Crystal  Symmetry  System  Method  Remark  Result  experiment
BGaIn2P4  Pm  -  DFT-HSE06  -  computed widest gap near the Fermi level 0.890 eV; computed gap between filled and empty levels 0.890 eV  -
At3CaCs  Cmcm  iodine on the astatine site (4-fold site), with 5.56% iodine  DFT-HSE06  -  computed widest gap near the Fermi level 3.684 eV; computed gap between filled and empty levels 3.684 eV  -
cubic Li2S  -  neutral sulfur vacancy defect, 48-atom simulation cell  rSCAN  -  computed widest gap near the Fermi level 2.190 eV; computed gap between filled and empty levels 1.553 eV  -
MgO7Zn6  R3m  aluminum on the zinc site (site 2 of 6), with 16.7% aluminum  DFT-HSE06  doubtful  computed widest gap near the Fermi level 1.158 eV  -
MoN2  P-6m2  vanadium on the molybdenum site, 1 of 12 replaced  DFT-r2SCAN  -  computed widest gap near the Fermi level 1.004 eV; computed gap between filled and empty levels 0.000 eV  -
kutnahorite (C2CaMnO6)  -  iron on the manganese site, 1 of 4 replaced  DFT-HSE06  doubtful  computed widest gap near the Fermi level 4.077 eV  -
F8MgSrZn2  Cmmm  gallium on the zinc site, 1 of 8 replaced  DFT-r2SCAN  doubtful: a missing or small moment may come from starting with too little spin, or none  computed widest gap near the Fermi level 4.984 eV; computed gap between filled and empty levels 0.000 eV  -
Bi2O2Se  I4/mmm  indium on the bismuth site, 1 of 10 replaced  r2SCAN+rVV10  -  computed widest gap near the Fermi level 1.123 eV; computed gap between filled and empty levels 1.123 eV  -
CsNa2RbS2  P4mm  neutral sodium vacancy defect, 48-atom simulation cell  DD-r2SCANH  doubtful: the k-mesh, or the interpolation on it, may be too coarse  computed widest gap near the Fermi level 3.479 eV  -
CuCoNiO4  Imma  Cl substituting for O (next to 1 Co, 1 Cu and 2 Ni), 1 in 16  DFT-HSE06  -  computed widest gap near the Fermi level 0.205 eV; computed gap between filled and empty levels 0.000 eV; net spin moment of the cell 1 μB  -
AlGa6N7  R3m  -  HSE12  -  computed widest gap near the Fermi level 3.678 eV; computed gap between filled and empty levels 3.678 eV  -
okayamalite (B2Ca2O7Si)  -  yttrium on the calcium site, 1 of 8 replaced  DD-r2SCANH  -  computed widest gap near the Fermi level 6.830 eV; computed gap between filled and empty levels 2.391 eV; net spin moment of the cell 1 μB; largest spin moment on one atom 0.298 μB  -
GaIn4N6Sc  P3  aluminum on the indium site (site 1 of 2), 1 of 12 replaced  DFT-PBEsol  -  computed widest gap near the Fermi level 1.056 eV; computed gap between filled and empty levels 1.056 eV  -
Bi4GeTe7  P-3m1  -  HISS  -  computed widest gap near the Fermi level 1.035 eV; computed gap between filled and empty levels 1.035 eV  band gap = 0.21 eV (electrical resistivity)
Ba3W2O9  R-3m  Sr substituting for Ba (site 1 of 2), 1 in 12  DD-r2SCANH  -  computed widest gap near the Fermi level 5.032 eV; computed gap between filled and empty levels 5.032 eV  -
Mg2TiSiN4  Pmn21  neutral He interstitial, 32-atom cell  DD-r2SCANH  -  computed widest gap near the Fermi level 4.604 eV; computed gap between filled and empty levels 4.604 eV  -
HgMgTe3Zn  Cm  -  DFT-HSE06  -  computed widest gap near the Fermi level 1.611 eV; computed gap between filled and empty levels 1.611 eV  -
NbO4V  C2/c  lead on the vanadium site, 1 of 4 replaced  DFT-HSE06  doubtful  computed widest gap near the Fermi level 1.083 eV  -
Bi2Ca2CsRb  P4mm  neutral antisite cesium on the rubidium sublattice, 24-atom simulation cell  SOGGA11-X  -  computed widest gap near the Fermi level 2.879 eV; computed gap between filled and empty levels 2.879 eV  -
AlGa5NP5  Pm  neutral antisite phosphorus on the gallium sublattice (site 1 of 5), 24-atom simulation cell  DFT-HSE06  -  computed widest gap near the Fermi level 0.436 eV; computed gap between filled and empty levels 0.254 eV  -
AlLiO6Si2  C222  neutral oxygen vacancy defect (3-fold site), 40-atom simulation cell  DFT-HSE06  -  computed widest gap near the Fermi level 5.672 eV; computed gap between filled and empty levels 5.672 eV  -
AlGa2InP4  I-4  neutral aluminum vacancy defect, 40-atom simulation cell  DFT-HSE06  -  computed widest gap near the Fermi level 1.424 eV; computed gap between filled and empty levels 0.507 eV; net spin moment of the cell 3 μB; largest spin moment on one atom 0.279 μB  -
Cl6CsInPb  P312  tin on the lead site, 1 of 6 replaced  DFT-PBEsol  -  computed widest gap near the Fermi level 2.737 eV; computed gap between filled and empty levels 2.737 eV  -
ZnP2  Pna21  Sn substituting for P (site 1 of 2), 1 in 16  DFT-PBEsol  doubtful  computed widest gap near the Fermi level 0.542 eV  undoped ZnP2 (P41212): band gap = 2.22 eV (4.2 K, indirect absorption edge)
F5InMg  C2/c  -  DFT-HSE06  -  computed widest gap near the Fermi level 7.077 eV; computed gap between filled and empty levels 7.077 eV  -
Cu2ZnSiS3Se  Cm  Cd substituting for Cu, 1 in 8  r2SCAN+rVV10  -  computed widest gap near the Fermi level 1.193 eV; computed gap between filled and empty levels 0.000 eV  -
AsHRb2Zn  P21/m  -  PBE0  -  computed widest gap near the Fermi level 2.979 eV; computed gap between filled and empty levels 2.979 eV  -
Cd3MgSe2Te2  P3m1  -  DFT (LDA)  -  computed widest gap near the Fermi level 0.222 eV; computed gap between filled and empty levels 0.222 eV  -
2H-AgAlO2  -  lead on the silver site, 1 of 8 replaced  vdW-DF3-opt2  -  computed widest gap near the Fermi level 0.472 eV; computed gap between filled and empty levels 0.000 eV  undoped AgAlO2 (β, cristobalite type): band gap = 2.95 eV
Mg2S7SeZn6  P3m1  indium on the zinc site (site 3 of 6), 1 of 18 replaced  DFT-HSE06  -  computed widest gap near the Fermi level 2.035 eV; net spin moment of the cell 1 μB; largest spin moment on one atom 0.260 μB  -
BaCuBiTe3  P-1  neutral Cu-on-Bi antisite, 36-atom cell  DSH  -  computed widest gap near the Fermi level 1.401 eV; computed gap between filled and empty levels 0.000 eV  -
Be2HgS4Zn  Cm  neutral lithium in an interstitial position, 32-atom simulation cell  r2SCAN+rVV10  -  computed widest gap near the Fermi level 1.331 eV; computed gap between filled and empty levels 0.269 eV  -